DFT results

Task: estimate the DFT (LDA) result for Pb3ZnS4 (P-43m).
Answer: atomic volume 29.2 A^3/atom

Task: estimate the MACE-MPA-0 (machine-learned potential) result for In4N2AsSb (No. 156).
Answer: atomic volume 23.5 A^3/atom

Task: estimate the SevenNet-0 (machine-learned potential) result for Fe3As (No. 223).
Answer: atomic volume 12.3 A^3/atom

Task: estimate the DFT-PBEsol result for CoPt3 (Pm-3m) (spins parallel).
Answer: atomic volume 14.0 A^3/atom
In the lab, CoPt3 (Pm-3m) shows a volume of 14.06 Å³/atom (diffraction).

Task: estimate the PET-OMat-S (machine-learned potential) result for Cs2Mg2Zn6As3P3 (No. 42) (Fmm2 configuration, 57% heteroatomic pairs).
Answer: atomic volume 24.0 A^3/atom

Task: estimate the DFT (LDA) result for CaRh3Ge2 (P6/mmm).
Answer: atomic volume 16.3 A^3/atom

Task: estimate the MACE-MPA-0 (machine-learned potential) result for V4Nb3 (No. 166) (remark: doubtful: it relaxed to a cell whose proportions differ from the given one's by over 8%).
Answer: atomic volume 15.6 A^3/atom

Task: estimate the B1WC result for KSrHfNbO6 (No. 216).
Answer: atomic volume 13.0 A^3/atom

Task: estimate the DFT-PBEsol result for CuAl4Sb4Te (Cm).
Answer: atomic volume 28.2 A^3/atom

Q: What does SevenNet-0 (machine-learned potential) give for LaNi12B6 (R-3m)?
A: The atomic volume is 10.3 A^3/atom.
When LaNi12B6 (Cmc21) is measured, the volume is 10.37 Å³/atom (diffraction).

Q: What does MACE-MPA-0 (machine-learned potential) give for Sr2CdZnO2S2 (P3m1)?
A: The atomic volume is 20.8 A^3/atom.

Q: What does PET-OMAD-S (machine-learned potential) give for Re2Ag (No. 69)?
A: The atomic volume is 15.4 A^3/atom.

Task: estimate the rev-vdW-DF2 result for SnIBr2 (No. 12) (-2% equibiaxial strain in (001)).
Answer: atomic volume 40.9 A^3/atom

Task: estimate the DFT-HSE06 result for KIrTe2 (No. 166).
Answer: atomic volume 28.1 A^3/atom

Task: estimate the rVV10 result for CH3N3O2Se (P-1) (at 2 GPa).
Answer: atomic volume 10.8 A^3/atom

Task: estimate the WC result for Sb2S2Se (No. 71).
Answer: atomic volume 26.5 A^3/atom